DFT results

compound  space group  theory  remark  mean atomic volume [Å³ per atom]  experiment
m-Li₂ZrO₃  -  AM05  -  10.1  -
cadmium mercury selenide (Cd₂HgSe₃)  P3m1  GGA-PBEsol  -  28.4  -
In₃PAsSb  Imm2  GGA-PBEsol  -  29.2  -
SnSiO₄  C222₁  GGA-PBEsol  -  16.1  -
Co₃Ni₂ intermetallic  C2/m  GGA-PBEsol  -  10.4  -
Li4RhH4  I4/m  SevenNet-0 (machine-learned potential)  doubtful: it relaxed to a cell whose proportions differ from the given one's by over 8%  9.1  volume = 9.18 Å³/atom (diffraction)
barium strontium zirconium oxide (BaSr₃Zr₄O₁₂)  Im3̄m  GGA-PBE  -  14.7  -
Li₂ZnSi₂O₆  P2  rigid-ion Morse (force field)  -  12.9  -
ellisite (Tl₃AsS₃)  R3m  GGA-PBEsol  -  25.6  volume = 26.41 Å³/atom (diffraction)
PtNiAl3  P3m1  MACE-MPA-0 (machine-learned potential)  -  15.1  -
lithium sodium silver sulfide (Li₄Na₃AgS₄)  P4̄3m  GGA-PBE  -  19.4  -
iron cobalt boride (FeCoB₂)  Pmc2₁  GGA-PBEsol  -  7.6  -
AlIn2GaP3As  P1  r²SCAN  -  23.6  -
Ga₆TeS₂Se₃  P321  PET-OMAD-S+D3(BJ) (machine-learned potential)  -  22.9  -
Al₄PAs₂Sb  P4̄2m  PET-OMat-S (machine-learned potential)  -  24.4  -
Al4B4N4AsP3  P-6m2  PBE+D3(BJ)  -  14.3  -
CoNi₂Al₃ intermetallic  P3̄m1  EAM (force field)  -  11.5  -
copper indium oxide (CuInO₂)  P3m1  MACE-MPA-0 (machine-learned potential)  -  14.5  CuInO2 (R-3m): volume = 13.60 Å³/atom (diffraction)
In₂NP  P3m1  PW91  -  21.4  -
SrPd2Ge2  I4/mmm  r²SCAN  -  19.9  -
hafnium zirconium tungsten oxide (HfZrW₂O₁₀)  P1  CHGNet 0.3.0+D3(BJ) (machine-learned potential)  -  12.6  -
indium gallium antimonide (InGaSb₂)  P3m1  GGA-PBEsol  -  31.6  -
silver lead tin selenide (Ag₂PbSnSe₄)  C2  SevenNet-l3i5 (machine-learned potential)  -  31.4  -
TlGaSeTe  R3m  PBE+D3(BJ)  -  29.9  -
ilmenite-type LiAsO₃  R3̄  DFT-LDA  -  9.3  volume = 9.48 Å³/atom (diffraction)
Hf3P2S3  P-62m  PET-OMAD-S (machine-learned potential)  -  18.7  -
aluminum gallium antimonide (AlGa₃Sb₄)  P4̄3m  GGA-PBE  -  30.1  -
GaAl5P6  Pmm2  GFN1-xTB (tight binding)  -  21.6  -
AlGaCl6  C2  PBE+D4  -  22.7  -
Tl₃AsSe₄  I4̄3m  optB86b-vdW  -  29.7  -
defect stannite ZnIn₂Se₄  I4̄2m  PET-MAD-S 1.6+D3(BJ) (machine-learned potential)  -  26.9  ZnIn2Se4 (I-4): volume = 26.60 Å³/atom (diffraction)
iridium oxide (IrO₂)  P4₂/mnm  DFT-LDA  -  10.3  volume = 10.68 Å³/atom (diffraction)